Simulation summary

* Ga2AlBP4 [P3m1, #156], biaxially strained by +3% in the (10-10) plane, cell otherwise fixed: DSH calculated band gap Eg 1.29 eV
* ordered PtSe1.2Te0.8 [P3m1, #156], uniaxial strain ∥ [11-20]: +1.5%: HSE06+D3(BJ) calculated band gap Eg 0.00 eV
* Al3Si [Pm-3m, #221]: HSE06 calculated band gap Eg 0.00 eV
* ZrNbV2N4 [Pmm2]: r²SCAN calculated band gap Eg 0.00 eV
* CsNa2BiBr6 [R3, #146]: r²SCAN+D3(BJ)-ATM calculated band gap Eg 3.93 eV
* In2STe2 [Cm, #8]: MS2 calculated band gap Eg 1.40 eV
* Na2CuSbS4 [I-42m, #121]: HSEsol calculated band gap Eg 1.89 eV
* InGaSSe2 [Cc], -1.5% biaxial strain in the (010) plane: GGA-PBEsol calculated band gap Eg 0.96 eV
* AsSeCl [C2/m, #12], external pressure of 2 GPa: LDA calculated band gap Eg 0.82 eV
* Sc2InAl2GaN6 [Pm, #6]: HSE06 calculated band gap Eg 2.88 eV
* MgGa2SiN4 [I-42m], at 3 GPa: DD-r²SCANH calculated band gap Eg 5.09 eV
* CuNbO3 [C2/m], +2.4% biaxial strain in the (001) plane, other dimensions held: r²SCAN calculated band gap Eg 1.12 eV [experimental value: unstrained CuNbO3 (C2/m): band gap = 1.89 eV (powder, diffuse reflectance)]
* Al3BP4 [R3m, #160]: HSE06 calculated band gap Eg 1.85 eV
* ordered In0.2Ga0.8P [R3m, #160], uniaxial strain ∥ [0001]: +2%: SG4 calculated band gap Eg 1.01 eV
* GaB4N3P2 [Imm2]: PBE0 calculated band gap Eg 2.52 eV
* Cs3TaSe2Po2 [Fmm2]: HISS calculated band gap Eg 2.57 eV